Simulation summary

Within HSE06, spinel CoMn₂O₄ is found to have a largest atomic magnetic moment of 3.30 Bohr magnetons, a μ_0M_s of 0.00 T and a ferromagnetic stabilization energy relative to the lowest competing magnetic order of -63 meV per magnetic atom. Measurements on CoMn2O4 (spinel) find a saturation moment per atom of 0.014 μB (4 K).
CaGe₂Mn₂ (I4/mmm) was studied in PBEsol, where its largest atomic magnetic moment equals 2.10 Bohr magnetons, its μ_0M_s equals 0.00 T, its spin polarization ratio at the Fermi energy (absolute value) equals 0.00 % and its ferromagnetic stabilization energy relative to the lowest competing magnetic order equals -19 meV per magnetic atom. As measured, CaGe2Mn2 (I4/mmm) has an ordered moment of 2.7 μB (for Mn, 2 K, neutron diffraction).
Within r²SCAN, MnO₄Tl₃ (P6₃) (remark: the magnetic order is undecided) is found to have a largest atomic magnetic moment of 1.45 Bohr magnetons, a μ_0M_s of 0.14 T and a ferromagnetic stabilization energy relative to the lowest competing magnetic order of 0.0 meV per magnetic atom.
alpha-O₄Sr₂V (I4/mmm) was studied in r²SCAN (remark: the magnetic order is undecided), where its largest atomic magnetic moment equals 0.79 Bohr magnetons, its μ_0M_s equals 0.13 T, its spin polarization ratio at the Fermi energy (absolute value) equals 99 % and its ferromagnetic stabilization energy relative to the lowest competing magnetic order equals 0.0 meV per magnetic atom.
Ga₃YZr (Immm) was studied in r²SCAN (remark: the magnetic order is undecided), where its largest atomic magnetic moment equals 0.08 Bohr magnetons, its μ_0M_s equals 0.02 T, its spin polarization ratio at the Fermi energy (absolute value) equals 5 % and its ferromagnetic stabilization energy relative to the lowest competing magnetic order equals 4 meV per magnetic atom.
Within r2SCAN+U, CaO₁₂Ta₄V (P1) is found to have a largest atomic magnetic moment of 2.19 Bohr magnetons, a μ_0M_s of 0.00 T and a ferromagnetic stabilization energy relative to the lowest competing magnetic order of -2 meV per magnetic atom.
Within r²SCAN, Co₅GaMn₆ (Cmmm) is found to have a largest atomic magnetic moment of 3.30 Bohr magnetons, a μ_0M_s of 2.15 T, a spin polarization ratio at the Fermi energy (absolute value) of 48 % and a ferromagnetic stabilization energy relative to the lowest competing magnetic order of 71 meV per magnetic atom.
O₁₂SnV₆ (R3̄) was studied in r²SCAN (remark: the magnetic order is undecided), where its largest atomic magnetic moment equals 1.33 Bohr magnetons, its μ_0M_s equals 0.61 T, its spin polarization ratio at the Fermi energy (absolute value) equals 100 % and its ferromagnetic stabilization energy relative to the lowest competing magnetic order equals 1 meV per magnetic atom.
Within r²SCAN, AlCo₆Ge (P4/mmm) is found to have a largest atomic magnetic moment of 1.99 Bohr magnetons, a μ_0M_s of 1.19 T, a spin polarization ratio at the Fermi energy (absolute value) of 13 % and a ferromagnetic stabilization energy relative to the lowest competing magnetic order of 149 meV per magnetic atom.
Within r2SCAN+U, BiNiO₄ (I4₁md) is found to have a largest atomic magnetic moment of 1.17 Bohr magnetons, a μ_0M_s of 0.17 T and a ferromagnetic stabilization energy relative to the lowest competing magnetic order of 39 meV per magnetic atom.
ClSeV (I4̄m2) was studied in r²SCAN, where its largest atomic magnetic moment equals 1.85 Bohr magnetons, its μ_0M_s equals 0.36 T and its ferromagnetic stabilization energy relative to the lowest competing magnetic order equals 2 meV per magnetic atom.
BrSeTi (P2₁/m) was studied in r2SCAN+D4, where its largest atomic magnetic moment equals 0.74 Bohr magnetons, its μ_0M_s equals 0.00 T, its spin polarization ratio at the Fermi energy (absolute value) equals 0.00 % and its ferromagnetic stabilization energy relative to the lowest competing magnetic order equals -19 meV per magnetic atom.
Within r²SCAN, tetragonal Mn₂Sb (P4/nmm) (remark: the magnetic order is undecided) is found to have a largest atomic magnetic moment of 4.25 Bohr magnetons, a μ_0M_s of 0.18 T, a spin polarization ratio at the Fermi energy (absolute value) of 49 % and a ferromagnetic stabilization energy relative to the lowest competing magnetic order of -71 meV per magnetic atom. Experimentally, it has an ordered moment of 2.1 μB (for Mn, site I, neutron diffraction) and a saturation magnetisation of 0.29 T (tetragonal Fe2As type, 298 K).
Within r2SCAN+rVV10, Ge₂Te₂Y₅ (Cmce) (remark: the magnetic order is undecided) is found to have a largest atomic magnetic moment of 0.09 Bohr magnetons, a μ_0M_s of 0.03 T and a spin polarization ratio at the Fermi energy (absolute value) of 5 %.
LaMoO₃ (Pnma) was studied in r2SCAN+U, where its largest atomic magnetic moment equals 1.67 Bohr magnetons, its μ_0M_s equals 0.00 T and its ferromagnetic stabilization energy relative to the lowest competing magnetic order equals -89 meV per magnetic atom.
SrLaZnRuO6 (P21) was studied in r²SCAN, where its largest atomic magnetic moment equals 1.53 Bohr magnetons, its μ_0M_s equals 0.00 T and its ferromagnetic stabilization energy relative to the lowest competing magnetic order equals -17 meV per magnetic atom.